Simulation summary

With DD-RSH-CAM with spin-orbit coupling, we obtain for Ga2PbBr4 in Cmmm a calculated energy gap of 1.88 eV.
Calculations on Au7Ag9S8 in R-3m with hybrid DFT (HSE06) yield a calculated energy gap of 1.77 eV.
Calculations on Pd2SBr2 in I4_1/amd with rev-vdW-DF2 yield a calculated energy gap of 0.82 eV.
With G0W0 with spin-orbit coupling, we obtain for Sr2NF in R-3m a calculated energy gap of 2.89 eV.
Calculations on AgAuAl2Se4 in I-4 with DFT (r2SCAN) yield a calculated energy gap of 1.15 eV.
Calculations on In2BaBr4 in Pmn2_1 with r2SCAN+rVV10 yield a calculated energy gap of 1.85 eV.
Calculations on Pt2NiK2Te4 in Fmmm with r2SCAN+rVV10 yield a calculated energy gap of 0.43 eV.
Calculations on AcLaO2Te in Cmcm with DD-r2SCANH with spin-orbit coupling yield a calculated energy gap of 3.21 eV.
With r2SCAN+rVV10, we obtain for CuCaI3 in C2/m a calculated energy gap of 2.52 eV.
With DFT (r2SCAN), we obtain for GaPdLi in Pnma a calculated energy gap of 0.00 eV.
Calculations on KN3 in C2/m with hybrid DFT (HSE06) yield a calculated energy gap of 5.58 eV.
With DFT (r2SCAN), we obtain for RhOs3Si4 in Im-3m a calculated energy gap of 0.00 eV.
With hybrid DFT (HSE06), we obtain for BiTl3Br6 in P4_2/m a calculated energy gap of 3.16 eV.
Calculations on Bi2TeO6 in Cmce with hybrid DFT (HSE06) yield a calculated energy gap of 2.94 eV.
Calculations on Fe2Y3Ge3 in Cmcm with DFT (r2SCAN) yield a calculated energy gap of 0.00 eV.
Calculations on Al4Ga2O9 in C2/c with DFT (r2SCAN) yield a calculated energy gap of 5.17 eV.
Calculations on SnCuCl3 in R3c with hybrid DFT (HSE06) yield a calculated energy gap of 3.54 eV.
Calculations on Pd2TlS3 in R-3m with r2SCAN+rVV10 yield a calculated energy gap of 0.63 eV.
With rev-vdW-DF2, we obtain for HgPbBr4 in C2/m a calculated energy gap of 1.50 eV.
Calculations on Ga5P3Se2S in Pmm2 with hybrid DFT (HSE06) yield a calculated energy gap of 2.34 eV.
Calculations on Cs2Zn10P3Br13 in Cm with r2SCAN+rVV10 yield a calculated energy gap of 2.67 eV.
With hybrid DFT (HSE06), we obtain for PaLiF6 in Fm-3m a calculated energy gap of 6.83 eV.
With hybrid DFT (HSE06), we obtain for CaSnSiO5 in C2/c a calculated energy gap of 5.33 eV.
Calculations on SnHg2Se4 in I-4 with DD-RSH-CAM with spin-orbit coupling yield a calculated energy gap of 1.06 eV.
Calculations on Cu2CsI3 in Cmcm with hybrid DFT (HSE06) yield a calculated energy gap of 3.24 eV.
Calculations on BeSiAs2 in P-4m2 with DD-r2SCANH with spin-orbit coupling yield a calculated energy gap of 1.33 eV.
Calculations on Zr2Rh in I4/mmm with r2SCAN+rVV10 yield a calculated energy gap of 0.00 eV. When Zr2Rh (I4/mcm) is measured, the band gap is 0 eV (a metal, no gap).
With DD-r2SCANH with spin-orbit coupling, we obtain for chalcopyrite ZnGeAs2 a calculated energy gap of 0.82 eV. In experiments on it, the band gap is 1.15 eV.
With GW (G0W0 from r2SCAN), we obtain for kyawthuite (BiSbO4) (start: r²SCAN) a calculated energy gap of 4.59 eV.
With DFT (r2SCAN), we obtain for FeHf2H2 in I4/mmm a calculated energy gap of 0.00 eV.
Calculations on Tb5O4I3Cl4 in R-3 with hybrid DFT (HSE06) (remark: 4f levels left out) yield a calculated energy gap of 3.98 eV.
With hybrid DFT (HSE06), we obtain for InTlCl2 in Pmmn a calculated energy gap of 2.34 eV.